DFT (r2SCAN) gives hexagonal RuAl$_{6}$Si$_{2}$ [P-62m] a volume of 15.8 Å³/atom.

MS0 predicts that orthorhombic ScMo$_{2}$Al$_{2}$In$_{2}$ [Imm2] has a volume of 18.2 Å³/atom.

DFT (r2SCAN) gives monoclinic Sc$_{8}$Ni$_{6}$InSn [P2/m] a volume of 17.3 Å³/atom.

DFT (r2SCAN) gives tetragonal TaGa$_{2}$Al [I4/mmm] a volume of 15.5 Å³/atom.

DFT (PBEsol) predicts that BaLaNSe [Pca21] has a volume of 29.3 Å³/atom.

r²SCAN+D3(BJ)-ATM predicts that RbSr2TaO5 [Immm] has a volume of 16.0 Å³/atom.

DFT (r2SCAN) predicts that rhombohedral AgSnCl$_{3}$ [R-3] has a volume of 27.3 Å³/atom.

hybrid DFT (HSE06) gives rhombohedral Cs$_{3}$PS$_{3}$ [R3m] a volume of 35.5 Å³/atom.

MACE-MPA-0+D3(BJ) (machine-learned potential) gives BiSb5Se6Te3 [Cm] a volume of 28.3 Å³/atom.

r²SCAN+D3(BJ) gives HfZrS2Te2 [C2/m] a volume of 27.5 Å³/atom.

PET-OMat-S (machine-learned potential) gives monoclinic FeRuGa [Pm] a volume of 13.3 Å³/atom.

WC gives cubic ordered V$_{3}$Te$_{0.5}$Se$_{0.5}$ [Pm-3] a volume of 13.8 Å³/atom.

MACE-MPA-0 (machine-learned potential) predicts that monoclinic Ga$_{2}$Al$_{3}$BSb$_{4}$As$_{2}$ [Cm] has a volume of 25.6 Å³/atom.

r²SCAN+SOC gives orthorhombic Ta2RuRhGaAl [Amm2, orthorhombic] a volume of 15.1 Å³/atom.

MACE-MPA-0 (machine-learned potential) gives tetragonal ZrCoGe [P4/nmm] a volume of 15.9 Å³/atom.

vdW-DF3-opt2 predicts that trigonal BaMg$_{2}$N$_{2}$O$_{8}$ [P-3] has a volume of 13.6 Å³/atom.

SevenNet-0 (machine-learned potential) predicts that Fe3Co4 [Fmmm] has a volume of 10.9 Å³/atom.

hybrid DFT (HSE06) gives triclinic MgTiO$_{3}$ [P-1] a volume of 14.2 Å³/atom. As measured, MgTiO3 (R-3) has a volume of 10.25 Å³/atom (diffraction).

DFT (r2SCAN) gives orthorhombic FrAgS [Cmcm] a volume of 35.6 Å³/atom.

PET-OMAD-S (machine-learned potential) predicts that monoclinic In$_{2}$GaAl$_{2}$BAs$_{6}$ [Cm] has a volume of 22.7 Å³/atom.

DFT (PBEsol) gives Y4Sc3 [I4/mmm] a volume of 27.6 Å³/atom.

PET-OMat-S (machine-learned potential) predicts that orthorhombic LaCuAs [Cmcm] has a volume of 21.6 Å³/atom.

DFT (PBEsol) predicts that Zr2BN [Cmcm] has a volume of 12.6 Å³/atom.

DFT (PBEsol) gives tetragonal Zr$_{2}$Ta$_{3}$C$_{5}$ [I4/mmm] a volume of 11.6 Å³/atom.

DFT (PBEsol) gives Zr4MoW3Si4 [C2/m] a volume of 16.9 Å³/atom.

r²SCAN+D3(BJ) gives ZrTi2SnSe8 [P2/m] a volume of 24.0 Å³/atom.

MACE-MPA-0 (machine-learned potential) predicts that RbHI2 [I4/mcm] has a volume of 39.6 Å³/atom.

DFT (r2SCAN) gives hexagonal ordered Zr$_{0.5}$Ti$_{0.5}$Pd$_{3}$ [P6$_{3}$/mmc] a volume of 15.4 Å³/atom.

DFT (PBEsol) predicts that monoclinic ordered Ge$_{0.8}$Sn$_{0.1}$Si$_{0.1}$ [Cm] has a volume of 23.5 Å³/atom.

DFT (r2SCAN) gives tetragonal YRhP [I4$_{1}$md] a volume of 18.5 Å³/atom.

MACE-MPA-0+D3(BJ) (machine-learned potential) predicts that AuInTe2 [I-42m] has a volume of 33.1 Å³/atom.

DFT (r2SCAN) predicts that tetragonal Pd$_{4}$S [P-42$_{1}$c] has a volume of 14.9 Å³/atom.